DFT results

Crystal, Symmetry, System, Functional, Remark, Average volume per atom [Å^3/atom], measured
Mo2Re2S5Te3, P3m1, -, r2SCAN+D3(BJ), -, 20.4, -
C24H16S2, P21/c, at 1.5 GPa, PET-MAD-S 1.6+D3(BJ) (machine-learned potential), -, 8.8, "C24H16S2 (P21/c) at ambient pressure: volume 10.14 Å³/atom (293 K, diffraction)"
BaPtCdGa2, I-4m2, -0.75% uniaxial strain along [110], r2SCAN meta-GGA, -, 23.1, -
NbPd, P4/mmm, -, LAK, -, 17.0, -
AlGaN2, P3m1, -, LAK, -, 11.1, -
La4Pb2O, I4/mmm, -2.4% uniaxial strain along [100], r2SCAN meta-GGA, -, 30.2, -
Mg6Pd8SbAs, P2/m, "biaxial ε∥ = +0.5%, (001) plane", r2SCAN meta-GGA, -, 16.1, -
Li2AgF3, P-3m1, at 6 GPa, DFT (PBEsol), -, 9.2, -
AuGaS2, I-42d, -, vdW-DF3-opt2, -, 21.3, -
WZr2S4Se2, P-6m2, -, rev-vdW-DF2, -, 22.1, -
TiMoNiAl5, P2, -, r2SCAN meta-GGA, -, 14.5, -
Pd8In2SnPbSb4, Cmmm, -, HSE06 hybrid DFT, -, 20.5, -
Cd5Hg2STe6, Cm, -, PET-OMat-S+D3(BJ) (machine-learned potential), -, 33.3, -
LiAgHgSiTe4, Pc, -, SevenNet-l3i5 (machine-learned potential), -, 31.9, -
8H-carborundum, -, "biaxial ε∥ = -1.6%, (11-20) plane", DFT (PBEsol), -, 10.1, "unstrained SiC (8-layer polytype, P63mc): volume 10.34 Å³/atom (diffraction)"
Cs2InSb, P21/m, +0.5% uniaxial strain along [010], HSE06 hybrid DFT, -, 50.1, -
Ti5SnGa2O2, Amm2, -, DFT (PBEsol), -, 14.5, -
Ag2SiTe3, Imm2, -, r2SCAN meta-GGA, -, 30.5, -
NiAs-type nickel monoselenide, -, -, r2SCAN meta-GGA, -, 15.2, volume 15.55 Å³/atom (diffraction)
Fe3Si (triiron silicide), Fm-3m, -1.5% uniaxial strain parallel to [111], HSE06 hybrid DFT, doubtful, 12.0, unstrained Fe3Si (Fm-3m): volume 11.34 Å³/atom (diffraction)
TiCu2, Cmcm, -0.75% uniaxial strain parallel to [001], DFT (PBEsol), -, 12.8, -
cubic Laves phase NbCr2, -, -, mBEEF, -, 13.3, volume 14.13 Å³/atom (diffraction)
Na2O, P63mc, -, r2SCAN meta-GGA, -, 14.0, Na2O (Fm-3m): volume 14.25 Å³/atom (diffraction)
Hf4C3Se, Cmmm, -, DFT (PBEsol), -, 13.9, -
In2B2Al3As7, R3m, -, DFT (PBEsol), -, 21.7, -
Sr3NbFe2S9, P-3m1, -, r2SCAN meta-GGA, doubtful, 21.3, -
Li2SrCaMg2Si2N6, C2, -, HSE06 hybrid DFT, -, 11.9, -
Hf3Ir, Pm-3n, -, MACE-MPA-0 (machine-learned potential), -, 19.5, -
V6MnCo, Amm2, -, r2SCAN meta-GGA, -, 12.2, -
SrS, Pm-3m, at 3 GPa, AFQMC, -, 22.8, SrS (Fm-3m) at ambient pressure: volume 27.14 Å³/atom (diffraction)
TiTaMoCo, F-43m, -, rSCAN, -, 14.8, -
AuScO2, R-3m, -, SevenNet-l3i5+D3(BJ) (machine-learned potential), -, 13.9, -